Simulation summary

Compound	Symmetry	Method	Remark	V/N [Å^3/atom]	observed
Ga3AsSb2	P3m1	PBEsol	-	26.7	-
Ni4Pd	C2/m	PBE	-	12.0	-
Mg4AsCl5	P-62m	r²SCAN	-	24.8	-
Ba2ZnWO6	Fm-3m	MACE-MPA-0 (machine-learned potential)	-	14.1	volume 13.37 Å³/atom (diffraction)
BiNaO2	I41/amd	MACE-MPA-0 (machine-learned potential)	-	15.3	BiNaO2 (C2/c): volume 15.60 Å³/atom (diffraction)
Sn2Hf4SiGeO16	Pmmm	AM05	-	11.4	-
simple cubic germanium	-	PBE	-	19.9	Ge (Fd-3m): volume 22.64 Å³/atom (298 K, diffraction)
RhCuAl4	I422	PBEsol	-	15.0	-
BiSb3STe5	Cm	PET-OMAD-S+D3(BJ) (machine-learned potential)	-	28.7	-
Fe	Fm-3m	PBE	doubtful	10.3	Fe (Im-3m): volume 11.70 Å³/atom (8 K, diffraction)
A-type gadolinium sesquioxide	-	MACE-MPA-0 (machine-learned potential)	-	14.4	Gd2O3 (Ia-3): volume 15.70 Å³/atom (diffraction)
Al3BP4	P-43m	r²SCAN	-	18.2	-